First-principles data

HISS run on MgBi4O8 [P-1], +1% biaxial strain in the (001) plane finished: atomic volume = 15.2 Å³ per atom
PBEsol run on PuCl3 [P63/m], +4.5% biaxial strain in the (0001) plane finished: atomic volume = 25.1 Å³ per atom; vs observed: unstrained PuCl3 (P63/m): volume 24.99 Å³/atom (diffraction)
WC run on Pd7Cu [Fm-3m] finished: atomic volume = 14.3 Å³ per atom
LDA run on ScGaAl2N4 [Cmmm] finished: atomic volume = 9.2 Å³ per atom
PBEsol run on L12 TiPd3 finished: atomic volume = 14.5 Å³ per atom; vs observed: volume 13.94 Å³/atom (diffraction)
PBEsol run on Hf2Ru6C [Fm-3m] finished: atomic volume = 13.8 Å³ per atom
vdW-DF2 run on chalcopyrite MgSiN2 finished: atomic volume = 11.0 Å³ per atom
PBEsol run on Mg3Zn2STe4 [Cm] finished: atomic volume = 28.8 Å³ per atom
PET-OMat-S (machine-learned potential) run on BaSrMg2SeS3 [Pmm2] finished: atomic volume = 25.7 Å³ per atom
rVV10 run on In3Ga3SSe5 [Cm], +1.5% biaxial strain in the (001) plane finished: atomic volume = 28.3 Å³ per atom
LDA run on MgCd3Hg2Se6 [P3m1] finished: atomic volume = 27.5 Å³ per atom
r²SCAN run on ordered Ge0.25Si0.75 [P3m1], at 4 GPa finished: atomic volume = 19.9 Å³ per atom